DFT results

Calculations on Co3O3(OH) (Pm) with r²SCAN+U yield a volume of 9.4 Å³/atom.

Calculations on Hf5CuAl2 (I4/mcm) with DFT (r2SCAN) yield a net moment of 0.33 μB/atom.

With DFT (r2SCAN), we obtain for LiAlVO3 (C2/m) an energy of formation of -2.69 eV/atom.

With hybrid DFT (HSE06), we obtain for dolomite CaMg(CO3)2 (R-3) a calculated band gap of 7.23 eV.

Calculations on Pd6CuPb (P4/mmm) with DFT (r2SCAN) yield a volume of 15.5 Å³/atom.

Experiment gives Sb4O5Br2 (P21/c) a volume of 20.61 Å³/atom (293 K, diffraction). With r²SCAN+rVV10, we obtain for Sb4O5Br2 (P21/c) a volume of 20.5 Å³/atom.

With DFT (r2SCAN), we obtain for Ta2NbN3 (P-62m) a volume of 10.8 Å³/atom.

Calculations on MnB2O4 (I-4) (double counting: following, kelvin: 600) with PBEsol+DMFT at 600 K, paramagnetic yield a gap of the paramagnet by DMFT of 6.4 eV, a paramagnet's largest lasting local moment along one axis by DMFT of 4.9 μB and a largest instantaneous local moment along one axis by DMFT of 4.88 μB.

With HSE06+D3, we obtain for BeCN2 (I-4m2) an energy of formation of -0.47 eV/atom.

Experiment gives Ag2O (phase not stated) a formation enthalpy of -31 kJ/mol (from decomposition to the elements). With DFT-PBE, we obtain for Ag2O (P42/mmc) an energy of formation of 0.02 eV/atom.

Calculations on RbFeO2 (I-42d) with DFT-PBE yield a net moment of 0.00 μB/atom.

Calculations on Ta4Rh3B3 (Pm-3m) with DFT (r2SCAN) yield an energy of formation of -0.26 eV/atom.